First-principles data

C12H10Cl2HgN2O4 [P-1], -3% biaxial strain in the (001) plane
functional: r²SCANh
calculated minimum direct energy gap: 3.485 eV

trigonal SnGeSSe3 [P3m1, trigonal], (0001) plane strained biaxially by +1.6%
functional: r²SCAN+D3(BJ)
calculated minimum direct energy gap: 0.737 eV

rhombohedral ScNaS2 [R-3m, rhombohedral]
functional: hybrid DFT (HSE06)
calculated minimum direct energy gap: 3.659 eV

MgGeO3 [P21/m], at 2 GPa
functional: DD-RSH-CAM
calculated minimum direct energy gap: 7.535 eV
experimental value: MgGeO3 (Pbca) at ambient pressure: optical gap = 5.68 eV (polycrystal, 295 K, diffuse reflectance)

rhombohedral VIn3O7 [R3m, rhombohedral], (0001) plane strained biaxially by -1%
functional: hybrid DFT (HSE06)
calculated minimum direct energy gap: 4.390 eV
strain-induced change in total energy: 1.007 meV per atom
average in-plane normal stress (+ tensile, − compressive): -0.879 GPa

rhombohedral SbTlF6 [R-3, rhombohedral]
functional: revTPSS
calculated minimum direct energy gap: 4.638 eV

triclinic C4H12Cl6O4Ta2 [P-1, triclinic]
functional: HSE06+D3
calculated minimum direct energy gap: 4.644 eV

monoclinic ZrHfMg2N4 [P2/m, monoclinic], +2% biaxial strain in (001), no Poisson relaxation
functional: rev-vdW-DF2
calculated minimum direct energy gap: 1.318 eV

tetragonal Sn3Ge3Se5Te [P4mm, tetragonal], (001) plane strained biaxially by +0.8%
functional: hybrid DFT (HSE06)
calculated minimum direct energy gap: 0.582 eV
strain-induced change in total energy: 1.263 meV per atom
average in-plane normal stress (+ tensile, − compressive): 1.077 GPa

triclinic C6F8O4 [P-1, triclinic], uniaxial strain ε = -1.5% along [100]
functional: HSE06+D3
calculated minimum direct energy gap: 4.577 eV

orthorhombic NaCs3Se4 [Immm, orthorhombic]
functional: hybrid DFT (HSE06)
calculated minimum direct energy gap: 2.014 eV

monoclinic Zn2AgCu3Si2Te8 [C2, monoclinic], +1% biaxial strain in (010), no Poisson relaxation
functional: hybrid DFT (HSE06)
calculated minimum direct energy gap: 0.967 eV
median energy of optical transitions: 4.360 eV

trigonal Sc2H2FBr3 [P3m1, trigonal], +2.25% shear, axes [11-20] and [0001]
functional: evGW@r²SCAN
calculated minimum direct energy gap: 5.940 eV

orthorhombic ZrHfO2Se2 [Pmm2, orthorhombic], P = 10 GPa
functional: GW (G0W0 from PBE)
calculated minimum direct energy gap: 1.651 eV

orthorhombic GeS [Pnma], +5.4% shear strain between [100] and [010]
functional: PBEsol0
calculated minimum direct energy gap: 2.365 eV
experimental value: unstrained GeS (Pnma): smallest direct gap = 1.59 eV (single crystal, 295 K, photoreflectance)

tetragonal HfNa2BaSe4 [I-42m, tetragonal]
functional: hybrid DFT (HSE06)
calculated minimum direct energy gap: 3.353 eV

monoclinic GaInRb2As2O [Cm, monoclinic], P = 3 GPa
functional: WC
calculated minimum direct energy gap: 1.101 eV

rhombohedral rubidium azide (RbN3) [R-3m, rhombohedral]
functional: DFT (LDA)
calculated minimum direct energy gap: 4.303 eV

monoclinic C8H7NO2 [P21, monoclinic]
functional: HISS
calculated minimum direct energy gap: 3.911 eV

C16H11BrO [P21/c], at 3 GPa
functional: rSCAN
calculated minimum direct energy gap: 1.921 eV

cubic Ba2AsTaO6 [Fm-3m, cubic]
functional: v2-sregTM
calculated minimum direct energy gap: 2.378 eV

rhombohedral MgB2GeO6 [R-3, rhombohedral], +3% shear, axes [1-100] and [0001]
functional: DFT (LDA)
calculated minimum direct energy gap: 4.721 eV

monoclinic ZrBi3AuNa2S8 [C2/m, monoclinic]
functional: hybrid DFT (HSE06)
calculated minimum direct energy gap: 1.687 eV

trigonal Sr2TeI2 [P-3m1, trigonal]
functional: HSE06+D3(BJ)
calculated minimum direct energy gap: 4.073 eV
median energy of optical transitions: 7.043 eV